Simulation summary

Sn2Si2Ge3C (space group Cm) ((100) biaxial strain, ε = +1.5%) was studied in DFT (PBE), where its density of states within about 0.2 eV of the Fermi level equals 0.184 states/eV per atom, its energy relative to the unstrained cell equals 4.386 meV/atom and its mean in-plane stress, positive in tension equals 2.054 GPa.
PtHfSi (space group F-43m) was studied in rev-vdW-DF2, where its elastic constant C44 equals 81.09 GPa, its Poisson's ratio (Hill average) equals 0.326, its longitudinal speed of sound in a polycrystal equals 4.640 km/s, its transverse speed of sound in a polycrystal equals 2.357 km/s and its elastic Debye temperature equals 296.4 K.
In experiments on PbTe (Fm-3m), the volume is 33.90 Å³/atom (diffraction). altaite (PbTe) was studied in PET-OMat-S (machine-learned potential), where its volume equals 35.5 Å³ per atom.
SrCoV3O8 (space group R-3m) was studied in DFT (r2SCAN), where its calculated gap between filled and empty bands at the mesh's k-points, which can be wider than the band gap (0 if under 0.1 eV) equals 0.30 eV.
Within DFT (PBEsol), a sheet of Ge2SSe is found to have a lattice constant a of 3.846 Å, a lattice constant b of 4.063 Å, a mean distance to the nearest neighbour of 2.440 Å and a height between the outermost atoms of 2.488 Å.
Within PET-OMat-S (machine-learned potential), TaTiN2 (space group P-3m1) is found to have a shear modulus (Hill average) of 148.3 GPa, a Young's modulus (Hill average) of 378.1 GPa, an elastic constant C11 of 436.0 GPa, an elastic constant C12 of 134.9 GPa, an elastic constant C13 of 218.2 GPa and an elastic constant C33 of 549.0 GPa.
Within DFT (r2SCAN), MgO (remark: doubtful: it includes the strain energy of another functional's geometry) is found to have an energy relative to the R-3m structure of -66.72 meV/atom.
Within DFT (PBEsol), fluorite-type CoSi2 ((111) biaxial strain, ε = -0.5%) (remark: without LO-TO splitting) is found to have a highest zone-center phonon frequency of 351 cm⁻¹.
Sn2ZrN4 (space group Pm) was studied in r²SCAN+D3(BJ)-ATM (remark: doubtful: it includes the strain energy of another functional's geometry), where its formation energy equals -0.42 eV per atom.
Within AM05, MgSrO2 (space group P4/mmm) is found to have an elastic Debye temperature of 563.5 K.
ordered TiSe0.5S0.5 (space group Pmm2) was studied in DFT (PBE) (remark: doubtful), where its density of states within about 0.2 eV of the Fermi level equals 0.238 states/eV per atom.
Within DFT (PBE), Ho2CrAs2 (space group P3m1) is found to have a lattice constant a of 4.317 Å and a lattice constant c of 13.36 Å.